Calculated properties

Calculations on NiAs-type CrSe (P63/mmc) with BEEF-vdW (remark: not the ground state; without LO-TO splitting) yield a highest optical phonon frequency at Γ of 236 1/cm.

With HSE06 hybrid DFT, we obtain for C11b Cr2Al (-2% uniaxial strain along [100]) (remark: without LO-TO splitting) a highest optical phonon frequency at Γ of 443 1/cm.

Calculations on tetragonal Zr3AgZn2 (P4/mmm) with DFT (PBEsol) (remark: without LO-TO splitting) yield a highest optical phonon frequency at Γ of 193 1/cm.

With r2SCAN meta-GGA, we obtain for rhombohedral Mg2Sc3AlO8 (R-3m) (remark: without LO-TO splitting) a highest optical phonon frequency at Γ of 665 1/cm.

With DFT (PBEsol), we obtain for monoclinic La4NAsSb2 (P2/m) (remark: without LO-TO splitting) a highest optical phonon frequency at Γ of 223 1/cm.

Calculations on tetragonal Ag2SbAlS4 (I-4) with HSE06 hybrid DFT (remark: without LO-TO splitting) yield a highest optical phonon frequency at Γ of 402 1/cm.

With DFT (PBEsol), we obtain for orthorhombic CdZnO2 (Pmc21) (remark: without LO-TO splitting) a highest optical phonon frequency at Γ of 522 1/cm.

With PET-OMat-S (machine-learned potential), we obtain for hexagonal Gd2O3 (P-3m1) (-2.4% biaxial strain in the (10-10) plane) (remark: without LO-TO splitting) a highest optical phonon frequency at Γ of 472 1/cm. In experiments on unstrained Gd2O3 (Ia-3), the highest zone-centre phonon is 569 cm⁻¹ (powder, Raman).

Calculations on tetragonal MnInAl2 (I4/mmm) with DFT (PBEsol) (remark: without LO-TO splitting) yield a highest optical phonon frequency at Γ of 321 1/cm.

Calculations on Ca2BiCl (R-3m) with DFT (PBEsol) (remark: without LO-TO splitting) yield a highest optical phonon frequency at Γ of 195 1/cm.

Calculations on CdZnS2 (P-4m2) (+0.8% uniaxial strain along [001]) with DFT (PBEsol) (remark: without LO-TO splitting) yield a highest optical phonon frequency at Γ of 306 1/cm.

Calculations on tetragonal Fe2PtPd (P4/mmm) with DFT (PBEsol) (remark: without LO-TO splitting) yield a highest optical phonon frequency at Γ of 248 1/cm.